Simulation summary

DFT-PBEsol run on Ni2In-type magnesium stannide (remark: without LO-TO splitting) finished: maximum zone-center phonon frequency (no LO-TO splitting) = 245 cm⁻¹; vs experiment: Mg2Sn (antifluorite, Fm-3m): highest zone-centre phonon = 221 cm⁻¹ (ceramic, 300 K, Raman spectroscopy)